Simulation summary

[G0W0@r2SCAN] P-phase sodium niobate (Pbcm, orthorhombic), at the r2SCAN geometry: calculated least direct gap = 4.19 eV [experimental value: smallest direct gap = 4.45 eV (295 K, spectroscopic ellipsometry)]
[an optimally tuned hybrid with spin-orbit coupling] Tl2CdSnSe4 (I-42m), on the r2SCAN+rVV10 structure: calculated least direct gap = 1.06 eV [experimental value: band gap = 1.39 eV (optical)]
[hybrid DFT (HSE06)] 2-manganese tetraphosphide, at the r2SCAN geometry: calculated least direct gap = 1.69 eV [experimental value: MnP4 (monoclinic 8-layer (8L), C2/c): band gap = 0.28 eV (single crystal, thermal gap, twice the resistivity activation energy, resistivity vs temperature)]
[HSEsol] AgCd2GaS4 (Pmn21): calculated least direct gap = 2.16 eV [experimental value: band gap = 2.28 eV (single crystal, 297 K, optical absorption edge)]